| crystal | space group | method | G₀W₀ onset energy for fast impact ionization by hot electrons [eV] | G0W0 onset of fast hole-initiated impact ionisation [eV] | one-shot GW lifetime of electrons 15 eV above the bottom of the conduction band [fs] | theoretical G0W0 band gap used for the impact ionization rates [eV] | measured |
|---|---|---|---|---|---|---|---|
| rock-salt calcium telluride | Fm-3m, No. 225 | G0W0 from r²SCAN | 7.2 | 10.0 | 0.47 | 3.19 | optical gap 4.1 eV |